DFT results

## MgCdS2 in P3m1
GGA-PBEsol results
Hill-averaged shear modulus G_H: 17.26 GPa
polycrystalline Young's modulus (Hill): 47.24 GPa
elastic stiffness constant C11: 84.76 GPa
elastic stiffness constant C12: 51.36 GPa
elastic stiffness constant C13: 44.56 GPa

## V3HfCN3 in P4mm
SevenNet-0 (machine-learned potential) results
Hill-averaged shear modulus G_H: 34.94 GPa
polycrystalline Young's modulus (Hill): 100.1 GPa
elastic stiffness constant C11: 373.2 GPa
elastic stiffness constant C12: 279.7 GPa
elastic stiffness constant C13: 166.9 GPa
elastic stiffness constant C33: 304.5 GPa

## B1 KCl
PET-OMAD-S (machine-learned potential) results
Hill-averaged shear modulus G_H: 9.80 GPa
polycrystalline Young's modulus (Hill): 24.87 GPa
elastic stiffness constant C11: 41.26 GPa
elastic stiffness constant C12: 6.20 GPa
elastic stiffness constant C44: 6.51 GPa
ν_H: 0.268
expt.: shear modulus = 9.9 GPa (single crystal, geometric mean [C44(C11-C12)/2]^1/2 from single-crystal stiffnesses), Young's modulus = 24 GPa (single crystal, 298 K, forged), C11 = 40.78 GPa (NaCl structure, single crystal, 298 K, adiabatic, ultrasonic), C12 = 7.04 GPa (single crystal, 298 K, adiabatic), C44 = 6.31 GPa (cubic, single crystal, 298 K), Poisson's ratio = 0.259 (298.15 K)

## GaAlSb2 in P-4m2
GGA-PBEsol results
Hill-averaged shear modulus G_H: 30.31 GPa
polycrystalline Young's modulus (Hill): 76.45 GPa
elastic stiffness constant C11: 99.36 GPa
elastic stiffness constant C12: 21.51 GPa
elastic stiffness constant C13: 39.13 GPa

## SrZnSbF in P4/nmm
PET-OMAD-S (machine-learned potential) results
Hill-averaged shear modulus G_H: 18.72 GPa
polycrystalline Young's modulus (Hill): 49.71 GPa
elastic stiffness constant C11: 97.41 GPa
elastic stiffness constant C12: 27.56 GPa
elastic stiffness constant C13: 39.02 GPa
elastic stiffness constant C33: 48.26 GPa

## NaYS2 in R-3m
PET-OMAD-S (machine-learned potential) results
Hill-averaged shear modulus G_H: 32.07 GPa
polycrystalline Young's modulus (Hill): 78.50 GPa
elastic stiffness constant C11: 104.1 GPa
elastic stiffness constant C12: 28.12 GPa
elastic stiffness constant C13: 23.88 GPa
elastic stiffness constant C33: 73.19 GPa

## ZnHgS2 in P-4m2
PET-OMAD-S (machine-learned potential) results
Hill-averaged shear modulus G_H: 23.43 GPa
polycrystalline Young's modulus (Hill): 62.99 GPa
maximum phonon frequency at Γ (simulation cell): 297.4 1/cm
energy of mixing ΔE_mix (reference states: ZnS and HgS, both in space group F-43m): 16.41 meV per atom
ν_H: 0.344
longitudinal acoustic velocity (polycrystalline average): 3.981 km/s

## L21 YPd2In
PET-OMAD-S (machine-learned potential) results
Hill-averaged shear modulus G_H: 30.97 GPa
polycrystalline Young's modulus (Hill): 85.02 GPa
elastic stiffness constant C11: 140.1 GPa
elastic stiffness constant C12: 96.65 GPa
elastic stiffness constant C44: 39.28 GPa
ν_H: 0.372

## PbSnSe2 in R-3m
GGA-PBEsol results
Hill-averaged shear modulus G_H: 31.58 GPa
polycrystalline Young's modulus (Hill): 79.45 GPa
elastic stiffness constant C11: 94.73 GPa
elastic stiffness constant C12: 26.45 GPa
elastic stiffness constant C13: 42.58 GPa
elastic stiffness constant C33: 79.71 GPa

## Mg3As2 in C2/m
PET-OMAD-S (machine-learned potential) results
Hill-averaged shear modulus G_H: 24.48 GPa
polycrystalline Young's modulus (Hill): 63.80 GPa
maximum phonon frequency at Γ (simulation cell): 343.9 1/cm
ν_H: 0.303
longitudinal acoustic velocity (polycrystalline average): 4.959 km/s
aggregate shear-wave velocity V_S: 2.635 km/s

## MoZr3N4 in P-6m2
PET-OMAD-S (machine-learned potential) results
Hill-averaged shear modulus G_H: 124.9 GPa
polycrystalline Young's modulus (Hill): 322.2 GPa
elastic stiffness constant C11: 426.6 GPa
elastic stiffness constant C12: 164.9 GPa
elastic stiffness constant C13: 174.6 GPa
elastic stiffness constant C33: 412.0 GPa

## SnSiO4 in I-4
GGA-PBEsol results
Hill-averaged shear modulus G_H: 12.71 GPa
polycrystalline Young's modulus (Hill): 31.34 GPa
elastic stiffness constant C11: 46.01 GPa
elastic stiffness constant C12: -5.88 GPa
elastic stiffness constant C13: 15.88 GPa

## carobbiite (KF), at 10 GPa
GGA-PBEsol results
Hill-averaged shear modulus G_H: 22.96 GPa
polycrystalline Young's modulus (Hill): 62.85 GPa
elastic stiffness constant C11: 178.1 GPa
elastic stiffness constant C12: 30.43 GPa
elastic stiffness constant C44: 7.59 GPa
expt.: KF (Fm-3m) at ambient pressure: Young's modulus = 41 GPa, C11 = 65.6 GPa (single crystal, 300 K), C12 = 14.6 GPa (single crystal, 300 K), C44 = 12.32 GPa (single crystal, 300 K); KF (rocksalt, Fm-3m) at ambient pressure: shear modulus = 17 GPa

## BeZnS2 in P-4m2
GGA-PBEsol results
Hill-averaged shear modulus G_H: 46.63 GPa
polycrystalline Young's modulus (Hill): 118.8 GPa
maximum phonon frequency at Γ (simulation cell): 565.7 1/cm
energy of mixing ΔE_mix (reference states: ZnS and BeS, both in space group F-43m): 29.45 meV per atom
ν_H: 0.274
longitudinal acoustic velocity (polycrystalline average): 6.573 km/s

## Ca6As2PI3 in C2/m
PET-OMAD-S (machine-learned potential) results
Hill-averaged shear modulus G_H: 19.91 GPa
polycrystalline Young's modulus (Hill): 49.19 GPa
maximum phonon frequency at Γ (simulation cell): 261.8 1/cm
energy of mixing ΔE_mix (reference states: Ca2PI and Ca2AsI, both in space group R-3m): 0.199 meV per atom
ν_H: 0.235
longitudinal acoustic velocity (polycrystalline average): 3.901 km/s

## ZnHgSe2 in P3m1
PBE+D3(BJ) results
Hill-averaged shear modulus G_H: 16.96 GPa
polycrystalline Young's modulus (Hill): 46.00 GPa
elastic stiffness constant C11: 72.64 GPa
elastic stiffness constant C12: 43.09 GPa
elastic stiffness constant C13: 37.63 GPa
elastic stiffness constant C33: 101.5 GPa

## ZrMoC2 in P-6m2
PET-OMAD-S (machine-learned potential) results
Hill-averaged shear modulus G_H: 150.9 GPa
polycrystalline Young's modulus (Hill): 381.8 GPa
elastic stiffness constant C11: 477.2 GPa
elastic stiffness constant C12: 150.1 GPa
elastic stiffness constant C13: 165.1 GPa
elastic stiffness constant C33: 524.6 GPa

## GaInBP3 in P3m1
PET-OMat-S (machine-learned potential) results
Hill-averaged shear modulus G_H: 44.57 GPa
polycrystalline Young's modulus (Hill): 112.8 GPa
elastic stiffness constant C11: 127.7 GPa
elastic stiffness constant C12: 48.01 GPa
elastic stiffness constant C13: 44.99 GPa
elastic stiffness constant C33: 203.6 GPa

## AgMo3 in Pm-3m
PET-OMAD-S (machine-learned potential) results
Hill-averaged shear modulus G_H: 80.24 GPa
polycrystalline Young's modulus (Hill): 215.7 GPa
elastic stiffness constant C11: 283.0 GPa
elastic stiffness constant C12: 205.1 GPa
elastic stiffness constant C44: 129.6 GPa
ν_H: 0.344

## Na2IF in P4/mmm
GGA-PBEsol results
Hill-averaged shear modulus G_H: 11.43 GPa
polycrystalline Young's modulus (Hill): 29.08 GPa
maximum phonon frequency at Γ (simulation cell): 257.8 1/cm
ν_H: 0.272
longitudinal acoustic velocity (polycrystalline average): 3.403 km/s
aggregate shear-wave velocity V_S: 1.905 km/s

## monoclinic Ga2S3 in Cc
GGA-PBEsol results
Hill-averaged shear modulus G_H: 25.36 GPa
polycrystalline Young's modulus (Hill): 61.56 GPa
ν_H: 0.214
longitudinal acoustic velocity (polycrystalline average): 4.347 km/s
aggregate shear-wave velocity V_S: 2.623 km/s
Debye temperature from elastic constants: 311.8 K

## ScAlN2 in P-4m2, -0.8% biaxial strain in the (001) plane
GGA-PBEsol results
Hill-averaged shear modulus G_H: 56.52 GPa
polycrystalline Young's modulus (Hill): 152.9 GPa
elastic stiffness constant C11: 305.8 GPa
elastic stiffness constant C12: 62.74 GPa
elastic stiffness constant C13: 144.8 GPa

## α-Mg3Bi2
LDA results
Hill-averaged shear modulus G_H: 16.04 GPa
polycrystalline Young's modulus (Hill): 42.83 GPa
elastic stiffness constant C11: 66.45 GPa
elastic stiffness constant C12: 41.11 GPa
elastic stiffness constant C13: 25.28 GPa
elastic stiffness constant C33: 73.74 GPa
expt.: shear modulus = 13.4 GPa (resonant ultrasound spectroscopy), Young's modulus = 36 GPa (by resonant ultrasound spectroscopy)

## zinc-blende GaSb in F-43m, +0.75% uniaxial strain along [111]
GGA-PBEsol results
Hill-averaged shear modulus G_H: 30.82 GPa
polycrystalline Young's modulus (Hill): 76.98 GPa
strain energy: 0.390 meV per atom
stress along the uniaxial loading direction (positive for tension): 0.663 GPa
ν_H: 0.249
longitudinal acoustic velocity (polycrystalline average): 4.071 km/s
expt.: unstrained GaSb (F-43m): shear modulus = 34.2 GPa (isotropic average of measured elastic constants), longitudinal speed of sound = 4.26 km/s (298 K); unstrained GaSb (sphalerite, F-43m): Young's modulus = 76 GPa; unstrained GaSb (zincblende, F-43m): Poisson's ratio = 0.31

## Al4As3P in P-43m
PET-OMAD-S (machine-learned potential) results
Hill-averaged shear modulus G_H: 37.26 GPa
polycrystalline Young's modulus (Hill): 95.10 GPa
maximum phonon frequency at Γ (simulation cell): 390.9 1/cm
energy of mixing ΔE_mix (reference states: AlAs and AlP, both in space group F-43m): 3.763 meV per atom
ν_H: 0.276
empirically predicted hardness H_V: 5.626 GPa

## LaRu2Si2 in I4/mmm
PET-OMAD-S (machine-learned potential) results
Hill-averaged shear modulus G_H: 64.80 GPa
polycrystalline Young's modulus (Hill): 166.1 GPa
elastic stiffness constant C11: 224.9 GPa
elastic stiffness constant C12: 125.7 GPa
elastic stiffness constant C13: 80.36 GPa
elastic stiffness constant C33: 157.6 GPa

## L10 AuCu in P4/mmm, at 9 GPa
PET-OMAD-S (machine-learned potential) results
Hill-averaged shear modulus G_H: 51.68 GPa
polycrystalline Young's modulus (Hill): 143.0 GPa
elastic stiffness constant C11: 263.8 GPa
elastic stiffness constant C12: 173.9 GPa
elastic stiffness constant C13: 187.8 GPa
elastic stiffness constant C33: 216.8 GPa
expt.: AuCu (fcc, Fm-3m) at ambient pressure: Young's modulus = 102.97 GPa (polycrystal)

## rock-salt MgS in Fm-3m, at 10 GPa
PET-OMAD-S (machine-learned potential) results
Hill-averaged shear modulus G_H: 72.94 GPa
polycrystalline Young's modulus (Hill): 176.3 GPa
elastic stiffness constant C11: 226.2 GPa
elastic stiffness constant C12: 38.02 GPa
elastic stiffness constant C44: 61.46 GPa
ν_H: 0.208

## GaAl3N4 in P-4m2, +1% uniaxial strain along [001]
GGA-PBEsol results
Hill-averaged shear modulus G_H: 115.4 GPa
polycrystalline Young's modulus (Hill): 289.3 GPa
elastic stiffness constant C11: 392.9 GPa
elastic stiffness constant C12: 42.87 GPa
elastic stiffness constant C13: 150.6 GPa

## YSc2InN4 in Cmmm
GGA-PBEsol results
Hill-averaged shear modulus G_H: 119.0 GPa
polycrystalline Young's modulus (Hill): 295.7 GPa
ν_H: 0.242
longitudinal acoustic velocity (polycrystalline average): 7.718 km/s
aggregate shear-wave velocity V_S: 4.503 km/s

## InAlP2 in P3m1
PET-OMAD-S (machine-learned potential) results
Hill-averaged shear modulus G_H: 34.08 GPa
polycrystalline Young's modulus (Hill): 88.47 GPa
elastic stiffness constant C11: 120.0 GPa
elastic stiffness constant C12: 54.52 GPa
elastic stiffness constant C13: 40.27 GPa
elastic stiffness constant C33: 147.3 GPa

## WGeSi in I4mm
SevenNet-l3i5 (machine-learned potential) results
Hill-averaged shear modulus G_H: 94.17 GPa
polycrystalline Young's modulus (Hill): 246.6 GPa
elastic stiffness constant C11: 300.8 GPa
elastic stiffness constant C12: 235.0 GPa
elastic stiffness constant C13: 94.47 GPa
elastic stiffness constant C33: 494.8 GPa